Calculated properties

PET-OMat-S (machine-learned potential) run on strontium lead arsenide (SrPbAs) [No. 63] finished: ΔHf = -0.56 eV/atom
DFT-PBEsol run on rhodium zinc antimonide (Rh3Zn2Sb) [No. 164], [11-20] axis strained uniaxially by +2% finished: wavenumber of the lowest-lying optical phonon at the Brillouin zone centre (negative if imaginary) = 98.48 cm-1
DFT-HSE06 run on Ti4NiGaC2 [P-6m2] finished: mean atomic volume = 12.8 A^3/atom
DFT-r2SCAN run on FeB2 (iron diboride) [No. 59] finished: mean atomic volume = 7.6 A^3/atom; vs measured: FeB2 (P6/mmm): volume = 8.12 Å³/atom (diffraction)
DFT-PBEsol run on HfSb2 (hafnium diantimonide) [No. 129], shear strain of +2.25% between the [110] and [001] directions (remark: without LO-TO splitting) finished: highest Γ-point phonon frequency = 206 cm-1
DFT-r2SCAN run on Ge2N2O [No. 36], -0.8% isotropic strain within the (001) plane finished: longest Ge–neighbour distance in the first coordination sphere = 1.829 Å, ε⊥ (normal to the (001) plane) = 0.148 %
DFT-HSE06 run on intermetallic BaScPd2Ga2 [No. 164] finished: elastic modulus C33 = 80.20 GPa, elastic modulus C44 = 2.51 GPa, Voigt-Reuss-Hill Poisson ratio ν_VRH = 0.421, aggregate compressional wave velocity VP = 3.418 km/s, transverse elastic wave velocity in the polycrystal = 1.260 km/s, θD from the mean sound velocity = 151.3 K
DFT-HSE06 run on BaSr3Hf4O12 [P4/mmm], on the lattice of BaSr3Ti4O12 finished: theoretical band gap = 5.47 eV
DFT-PBEsol run on Al2Tl2SSe3 [No. 156], -2% isotropic strain within the (0001) plane finished: mean atomic volume = 21.8 A^3/atom
DFT-PBEsol run on intermetallic Mg2AgZn3 [No. 166] finished: mean atomic volume = 16.4 A^3/atom
rev-vdW-DF2 run on bismoclite (bismuth(III) oxychloride) finished: ΔHf = -1.46 eV/atom; vs measured: formation enthalpy = -87.3 kcal/mol (298 K)
rVV10 run on CuSiSO2 [No. 26], pressure: 4 GPa (remark: doubtful: the k-mesh, or the interpolation on it, may be too coarse) finished: largest local magnetic moment (spin contribution) = 0.226 Bohr magnetons
DFT-HSE06 run on YbMn2Sb2 [P-3m1] finished: largest local magnetic moment (spin contribution) = 4.468 Bohr magnetons; vs measured: ordered moment = 3.6 μB (trigonal CaAl2Si2-type, for Mn, neutron diffraction)
PBEsol on HSE06 bands+SOC run on Sn2GeSi5 [P-42m], +1.5% uniaxial strain along [110] (remark: doubtful) finished: μp at 300 K (isotropic average) = 2313 cm²/Vs, 300 K mobility of holes in the loading direction = 464.8 cm²/Vs, average hole mobility perpendicular to the stress at 300 K = 3237 cm²/Vs
vdW-DF-cx run on tantalum germanide (TaGe) [No. 198] finished: mean density of states in a window of roughly ±0.2 eV centred on EF = 0.325 states/eV per atom
OFR2 run on rhodium germanide (Rh2Ge) [No. 189] finished: ΔHf = -0.33 eV/atom